How well do first-principles methods describe Cu3PSeS3 (Pmn21)?

### Band gap
| source | value | notes |
|---|---|---|
| r²SCAN+rVV10 | 1.12 eV | calculated |
| an optimally tuned hybrid with spin-orbit coupling | 1.97 eV | calculated |
| HSE06 | 1.89 eV | calculated |
| DD-r²SCANH with spin-orbit coupling | 1.78 eV | calculated |
| lab | 2.06 eV | photoelectrochemical analysis |